Simulation summary

Compound	Space group	Case	Functional	Remark	Result	experimental value
K<sub>2</sub>Ag<sub>2</sub>CuPdS<sub>4</sub>	Cm	-	optB88-vdW	doubtful: the cell's symmetry or starting geometry may have kept it from a lower structure	DOS within ~0.2 eV of E<sub>F</sub> 0.282 states/eV per atom	-
O	P4<sub>2</sub>/mnm	at 4.5 GPa	r2SCAN+D3(BJ)	-	magnetic moment 1.00 μB per atom	-
Mn<sub>4</sub>FePtCo<sub>4</sub>	P4mm	-	AM05	-	DOS within ~0.2 eV of E<sub>F</sub> 1.120 states/eV per atom; spin polarization around the Fermi energy 35.92 %; maximum spin magnetic moment on a single atom 2.864 μ_B	-
tausonite (SrTiO<sub>3</sub>)	-	-1.2% biaxial strain in the (111) plane	optB88-vdW	-	V/N 12.0 Å3/atom	unstrained SrTiO3 (Pm-3m): volume = 11.91 Å³/atom (diffraction)
CH<sub>3</sub>Cl	P2<sub>1</sub>/c	-	HSE06+D3(BJ)	-	effective mass of electrons 2.09 m₀	-
CoTiF6	Fm-3m	on the lattice of MnTiF6	MACE-MPA-0 (machine-learned potential)	-	incompressibility 56 GPa	-
In5AlNAs5	Cm	-	PET-OMat-S (machine-learned potential)	-	arithmetic mean of the Voigt and Reuss shear moduli 26.71 GPa; polycrystalline Young's modulus (Hill) 68.89 GPa; isotropic Poisson ratio (VRH) 0.290; theoretical Vickers hardness (H<sub>v</sub>, empirical model) 4.033 GPa; polycrystalline longitudinal sound velocity 4.124 km s⁻¹; polycrystalline transverse sound velocity 2.244 km s⁻¹	-
Sc<sub>3</sub>Al	Pm-3m	on the lattice of Sc3Sn	SevenNet-0 (machine-learned potential)	-	arithmetic mean of the Voigt and Reuss shear moduli 14.43 GPa; polycrystalline Young's modulus (Hill) 39.52 GPa; elastic constant C<sub>11</sub> 64.39 GPa; elastic constant C<sub>12</sub> 43.41 GPa; elastic constant C<sub>44</sub> 17.87 GPa; isotropic Poisson ratio (VRH) 0.369	-
C<sub>16</sub>H<sub>20</sub>S<sub>2</sub>	P-1	-	r2SCAN+D3(BJ)	without LO-TO splitting	top zone-centre optical mode 3206 cm^-1	-
BSb	P4<sub>2</sub>/mnm	+2.4% shear strain between [110] and [001]	TASK	-	effective mass of electrons 0.36 m₀	-
C<sub>6</sub>H<sub>6</sub>S<sub>6</sub>	P2<sub>1</sub>/c	-	PBEsol+D3	-	effective mass of electrons 1.49 m₀	-
anti-ThCr2Si2-type Dy<sub>2</sub>BiO<sub>2</sub>	-	-	HSE06 hybrid DFT	-	maximum spin magnetic moment on a single atom 4.924 μ_B	-
Ga<sub>7</sub>AlTeSe<sub>7</sub>	P3m1	at 1 GPa	GW (G₀W₀@r2SCAN)	-	calculated bandgap energy 1.65 eV	-
CB<sub>4</sub>Cl<sub>6</sub>O	R3m	at 1 GPa	HSE06+D3	-	calculated minimum direct energy gap 5.409 eV	-
CoAu<sub>2</sub>Sn<sub>2</sub>	P3m1	-	HSE06 hybrid DFT	without LO-TO splitting	top zone-centre optical mode 200 cm^-1	-
Na<sub>2</sub>Al<sub>2</sub>As<sub>3</sub>	P2<sub>1</sub>/c	+1.2% biaxial strain in the (010) plane	DFT (PBEsol)	without LO-TO splitting	top zone-centre optical mode 369 cm^-1	-